In2Cu2BiSb (P-4m2) was studied in LDA, where its ΔEf equals 0.1 eV atom⁻¹.
Ti6W5Ru (Immm, orthorhombic) was studied in MS0 (remark: doubtful: it includes the strain energy of another functional's geometry), where its ΔEf equals -0.1 eV atom⁻¹.
K5AgO2Te (P4/mmm, tetragonal) was studied in PBEsol, where its ΔEf equals -1.0 eV atom⁻¹.
FeSn2TaO8 (Immm, orthorhombic) was studied in PBEsol (remark: not the ground state), where its ΔEf equals -1.9 eV atom⁻¹.
Zn2SbMn3O8 (R-3m, rhombohedral) was studied in r2SCAN (remark: not the ground state), where its ΔEf equals -1.8 eV atom⁻¹.
Within r²SCAN-L, ordered Zr0.5Hf0.5Ga2 (P6/mmm, hexagonal) (remark: doubtful: it includes the strain energy of another functional's geometry) is found to have a ΔEf of -0.4 eV atom⁻¹.
CsSnPBr6 (P312, trigonal) was studied in r2SCAN, where its ΔEf equals -0.9 eV atom⁻¹.
Within HSE06, KNa4Cl5 (Immm) is found to have a ΔEf of -2.0 eV atom⁻¹.
Fe4IrCd5 (P4/mmm, tetragonal) was studied in SevenNet-l3i5 (machine-learned potential), where its ΔEf equals 0.4 eV atom⁻¹.
Sc5Sb4Te (Immm) was studied in r2SCAN, where its ΔEf equals -1.2 eV atom⁻¹.
CuOF (C2/m, monoclinic) was studied in r2SCAN (remark: doubtful: it includes the strain energy of another functional's geometry), where its ΔEf equals -0.9 eV atom⁻¹.
Within PBEsol, GaInP2 (P3m1) is found to have a ΔEf of -0.3 eV atom⁻¹.
Sc2PtAl4Sn2 (I4/mmm, tetragonal) was studied in TPSS (remark: doubtful: it includes the strain energy of another functional's geometry), where its ΔEf equals -0.6 eV atom⁻¹.
Within PET-OMat-S (machine-learned potential), YbPd3B2 (P6/mmm, hexagonal) is found to have a ΔEf of -0.4 eV atom⁻¹.
Within MACE-MPA-0 (machine-learned potential), Nb4W2CoNi (R-3m, rhombohedral) is found to have a ΔEf of 0.0 eV atom⁻¹.
ScB4Sb5 (I-4, tetragonal) was studied in PET-MAD-S 1.6+D3(BJ) (machine-learned potential), where its ΔEf equals 0.4 eV atom⁻¹.
Within r²SCAN+rVV10, MoTe2 (P-6m2, hexagonal) is found to have a ΔEf of -0.3 eV atom⁻¹. As measured, MoTe2 (P21/m) has a formation enthalpy of -84 kJ/mol (powder, 298.15 K, quoted from O'Hare and Hope).
InGeS3 (C2/m, monoclinic) was studied in SOGGA (remark: doubtful: it includes the strain energy of another functional's geometry), where its ΔEf equals -0.4 eV atom⁻¹.
TeSe2 (P4_12_12, tetragonal) was studied in PET-OMat-S (machine-learned potential) (remark: doubtful: it includes the strain energy of another functional's geometry), where its ΔEf equals 0.1 eV atom⁻¹.
Within PET-OMAD-S (machine-learned potential), Ta3Mo5 (P4/mmm) is found to have a ΔEf of -0.2 eV atom⁻¹.
Within LDA, K2ScAlF4Cl4 (I4/mmm, tetragonal) (remark: doubtful: it includes the strain energy of another functional's geometry) is found to have a ΔEf of -3.1 eV atom⁻¹.
ReFe6Ge6 (P6/mmm, hexagonal) was studied in PBEsol, where its ΔEf equals -0.1 eV atom⁻¹.
ordered Hf0.8Zr0.2Ag (P4/mmm, tetragonal) was studied in PBEsol, where its ΔEf equals 0.0 eV atom⁻¹.
CsLaPb2O6 (P4/mmm, tetragonal) was studied in rSCAN (remark: doubtful: it includes the strain energy of another functional's geometry), where its ΔEf equals -1.8 eV atom⁻¹.